PET-OMat-S (machine-learned potential) gives monoclinic Ni₃AgSn₃ (space group Cm, #8) (remark: without LO-TO splitting) a maximum zone-center phonon frequency (no LO-TO splitting) of 237 cm-1. As measured, CS2 (Cmce) at ambient pressure has a highest zone-centre phonon of 1530 cm⁻¹ (ATR infrared). r2SCAN+D3(BJ) predicts that CS2 (space group P42/mnm) (at 1.5 GPa) (remark: without LO-TO splitting) has a maximum zone-center phonon frequency (no LO-TO splitting) of 1542 cm-1.